{"formula": "trigonal Sr2SH2", "sg": "P-3m1, #164", "xc": "r2SCAN", "directional harmonic mean hole mass ⟨1/mh*⟩⁻¹ [m0]": 0.580}
{"formula": "LaAuPd2", "sg": "R3m", "case": "on the lattice of LaAuCu2", "xc": "HSE06", "DOS within ~0.2 eV of EF [states/eV per atom]": 0.393, "mean Fermi velocity ⟨vF⟩ [10⁵ m/s]": 5.226}
{"formula": "rhombohedral CoNiGeSi3", "sg": "R3m, #160", "case": "+1.6% [0001] uniaxial strain, lateral dimensions fixed", "xc": "r2SCAN", "DOS within ~0.2 eV of EF [states/eV per atom]": 0.201, "energy difference ΔE with respect to the unstrained lattice [meV atom⁻¹]": 2.718, "σ_uniaxial (tensile > 0) [GPa]": 4.059}
{"formula": "SnVAsO6", "sg": "P312", "xc": "PBEsol", "remark": "not the ground state", "elastic stiffness c13 [GPa]": 94.04, "elastic stiffness c33 [GPa]": 179.7, "elastic stiffness c44 [GPa]": 104.6, "maximum site-projected spin moment [μB]": 1.219, "νH": 0.252, "aggregate compressional wave velocity VP [km s⁻¹]": 6.868}
{"formula": "orthorhombic Be2CdSSe2", "sg": "Cmc2_1, #36", "xc": "r2SCAN", "min. optical phonon freq. at Γ (imag. as negative) [cm^-1]": 62.93}
{"formula": "monoclinic BeCdSn2SbAs3", "sg": "Cm, #8", "xc": "PBEsol", "GH [GPa]": 29.21, "isotropic Young's modulus in the Voigt–Reuss–Hill (VRH) scheme [GPa]": 74.87, "maximum phonon frequency at Γ (simulation cell) [cm^-1]": 491.6, "mixing enthalpy with respect to I-42m BeCdSn2As4 and I-42m BeCdSn2Sb4 [meV atom⁻¹]": 11.13, "νH": 0.281, "aggregate compressional wave velocity VP [km s⁻¹]": 4.135}
{"formula": "monoclinic SnPbGe3Si3", "sg": "Pm, #6", "xc": "LDA", "Debye temperature derived from elastic moduli [K]": 330.5}
{"formula": "GaAl4P5", "sg": "I-4", "case": "+1.6% biaxial strain in the (001) plane", "xc": "r2SCAN", "εzz (z normal to the (001) plane) [%]": -1.549}
{"formula": "FrLiZnTeSe", "sg": "C2221", "xc": "r2SCAN", "total (electronic + ionic) dielectric constant": 10}
{"formula": "tetragonal KGaTe2", "sg": "I4/mcm, #140", "xc": "HSE06", "formation energy [eV per atom]": -0.8}
{"formula": "Ti3InN", "sg": "Pm-3m", "xc": "vdW-DF3-opt1", "volume [Å^3/atom]": 14}
{"formula": "tetragonal NbAg2Cu", "sg": "P4/mmm, #123", "xc": "HISS", "computed energy gap [eV]": 0.0}
{"formula": "Ti2SiC", "sg": "R3m", "xc": "r2SCAN", "remark": "without LO-TO splitting", "highest Γ-point phonon frequency [cm^-1]": 637}
{"formula": "orthorhombic Ba4SeTe3", "sg": "Pmmm, #47", "xc": "PBEsol", "directional harmonic mean hole mass ⟨1/mh*⟩⁻¹ [m0]": 0.400, "GH [GPa]": 18.86, "isotropic Young's modulus in the Voigt–Reuss–Hill (VRH) scheme [GPa]": 47.69, "νH": 0.264, "aggregate compressional wave velocity VP [km s⁻¹]": 3.356}
{"formula": "NiB2", "sg": "Pmmn", "xc": "r2SCAN", "min. optical phonon freq. at Γ (imag. as negative) [cm^-1]": 148.1}
{"formula": "SnSi6C", "sg": "Cm", "xc": "PET-OMAD-S (machine-learned potential)", "bulk modulus B0 [GPa]": 95}
{"formula": "CuBC4N4", "sg": "P-43m", "case": "+2.4% biaxial strain in the (111) plane", "xc": "r²SCAN+D3(BJ)", "remark": "without LO-TO splitting", "highest Γ-point phonon frequency [cm^-1]": 2312}
{"formula": "CaRhP", "sg": "P-6m2", "xc": "WC", "formation energy [eV per atom]": -1.0}
{"formula": "tetragonal Al4AsSb3", "sg": "I-42m, #121", "xc": "DD-RSH-CAM", "computed minimum direct band gap [eV]": 1.660}
{"formula": "orthorhombic Ca2Co2AgAuGe4", "sg": "C222, #21", "xc": "optB86b-vdW", "remark": "not the ground state; doubtful: it includes the strain energy of another functional's geometry", "formation energy [eV per atom]": -0.3}
{"formula": "orthorhombic NiGe", "sg": "Pnma, #62", "case": "(010)-plane biaxial strain: +0.8%", "xc": "r²SCAN+SOC", "volume [Å^3/atom]": 13, "experimental value": "unstrained NiGe (Pnma): volume = 13.40 Å³/atom (diffraction)"}
{"formula": "monoclinic MoSSe", "sg": "P2_1/m, #11", "xc": "r²SCAN+rVV10", "DOS within ~0.2 eV of EF [states/eV per atom]": 0.199}
{"formula": "orthorhombic Zr2CoSi2", "sg": "Immm, #71", "xc": "LDA", "remark": "doubtful: it includes the strain energy of another functional's geometry", "formation energy [eV per atom]": -1.0}
{"formula": "tetragonal HgZnSe2", "sg": "I-42d, #122", "case": "external pressure of 4.5 GPa", "xc": "PBEsol", "volume [Å^3/atom]": 24}
{"formula": "orthorhombic YCuSSe", "sg": "Cmm2, #35", "xc": "HSE06", "min. optical phonon freq. at Γ (imag. as negative) [cm^-1]": 32.84}
{"formula": "tetragonal KNaCdTe2", "sg": "I-4m2, #119", "xc": "WC", "directional harmonic mean hole mass ⟨1/mh*⟩⁻¹ [m0]": 0.540}
{"formula": "CaO2", "sg": "Pna21", "case": "-2% biaxial strain in the (001) plane", "xc": "PET-OMat-S+D3(BJ) (machine-learned potential)", "volume [Å^3/atom]": 12}
{"formula": "In2AlAsSb2", "sg": "P3m1", "case": "+2% biaxial strain in the (0001) plane, other dimensions held", "xc": "r2SCAN", "remark": "without LO-TO splitting", "highest Γ-point phonon frequency [cm^-1]": 337}
{"formula": "trigonal Pb2P2Te5", "sg": "P-3m1, #164", "xc": "r²SCAN+rVV10", "remark": "without LO-TO splitting", "highest Γ-point phonon frequency [cm^-1]": 255}
{"formula": "orthorhombic AgCu", "sg": "Pmma, #51", "xc": "PET-OMAD-S (machine-learned potential)", "formation energy [eV per atom]": 0.1}
{"formula": "orthorhombic B5N3PAs", "sg": "Imm2, #44", "xc": "HSE06", "computed minimum direct band gap [eV]": 1.197}
{"formula": "monoclinic Nb4AsP3", "sg": "C2, #5", "case": "(001)-plane biaxial strain: -1.5%", "xc": "PET-OMat-S (machine-learned potential)", "min. optical phonon freq. at Γ (imag. as negative) [cm^-1]": 145.8}